DFT results

In experiments on Ba2PbO4 (I4/mmm), a = 4.305, c = 13.273 Å and the density is 7.34 g/cm³ (tetragonal).
Task: estimate the GGA-PBEsol result for K2NiF4-type barium orthoplumbate.
Answer: cell length a 4.311 angstrom, lattice parameter c 13.21 angstrom, density 7.383 g cm⁻³, avg. NN distance r$_{NN}$ 2.267 angstrom and separation of the closest pair of atoms 2.153 angstrom

Task: estimate the PBE+D3(BJ) result for ordered Sb$_{2}$Se$_{0.5}$Te$_{2.5}$ (P1, No. 1).
Answer: cell length a 4.231 angstrom, lattice constant b 7.327 angstrom and lattice parameter c 10.17 angstrom

Task: estimate the r²SCAN result for SnGeSi (P3m1, No. 156).
Answer: cell length a 4.173 angstrom and lattice parameter c 10.24 angstrom

Q: What does GGA-PBE give for SnGeO4 (P21/c)?
A: The cell length a is 4.966 angstrom, the lattice constant b is 4.970 angstrom, the lattice parameter c is 4.991 angstrom and the lattice parameter β (conventional cell) is 93.43 deg.